Calculated properties

compound & symmetry & case & theory & remark & result & observed \\
\hline
B2Co3Pd & Fmm2 & - & r²SCAN & - & near-Fermi-level density of states (DOS, window half-width ≈ 0.2 eV) 0.652 states/eV per atom; spin polarization ratio near the Fermi energy -64.89 %; maximum local spin moment 1.487 Bohr magnetons & - \\
rutile-type zirconia & - & biaxially strained by -1.2% in the (100) plane & PBE & - & V/N 13.0 A^3/atom & unstrained ZrO2 (P21/c): volume = 11.74 Å³/atom (diffraction) \\
zinc telluride (ZnTe) & P63mc & - & PBEsol & - & lattice constant a 4.278 Å; c-axis length 14.02 Å; volumetric mass density 5.768 g/cc; avg. NN distance rNN 2.620 Å & ZnTe (sphalerite type, F-43m): density = 5.641 g/cm³ (298 K, X-ray diffraction) \\
hcp iron & - & at 6 gigapascals & vdW-DF-cx & - & computed energy band gap 0.00 eV & Fe (phase not stated) at ambient pressure: band gap = 0 eV (a metal, no gap) \\
HfSSe & P3m1 & -3% uniaxial strain parallel to [0001] & LDA (VWN) & - & computed minimum direct band gap 1.310 eV & - \\
SiO2 & P6422 & -2.4% biaxial strain in the (11-20) plane & Vashishta (force field) & - & V/N 12.9 A^3/atom & unstrained SiO2 (P6222): volume = 13.23 Å³/atom (diffraction) \\
Ni3Sn2Bi2 & Cm & at 3 GPa & PBE & - & V/N 19.5 A^3/atom & - \\
ClHLi2 & R-3m & +3% [1-100] uniaxial strain, lateral dimensions fixed & PBE & - & computed energy band gap 3.87 eV & - \\
CoMo4Ru & R-3m & - & PET-OMat-S (machine-learned potential) & - & bulk elastic modulus 203 GPa & - \\
BaBi2 & Cmcm & - & r²SCAN & - & V/N 37.8 A^3/atom & - \\
WPtS4 & P2/m & - & r2SCAN+rVV10 & - & shortest bond length from W to its first coordination sphere 2.384 Å; longest W–X distance (X = first-shell neighbor) 2.428 Å & - \\
HfO4Sn & I41/a & at 8 gigapascals & PET-OMAD-S (machine-learned potential) & - & V/N 10.8 A^3/atom & - \\
Ga3P2As & P-4m2 & - & PBE0@PBE & - & computed energy band gap 2.71 eV & - \\
SnCuO2 & P4mm & - & r2SCAN+rVV10 & doubtful & near-Fermi-level density of states (DOS, window half-width ≈ 0.2 eV) 0.317 states/eV per atom & - \\
AgAs2LaZn & P3m1 & +1.8% shear deformation between [1-100] and [0001] & MACE-MPA-0 (machine-learned potential) & without LO-TO splitting & highest Γ-point phonon frequency 177 cm⁻¹ & - \\
AlGa2InSb4 & R3m & -3% uniaxial strain parallel to [11-20] & PBEsol & - & E_strained − E_unstrained 6.408 meV/atom; uniaxial stress (tension positive) -2.291 GPa & - \\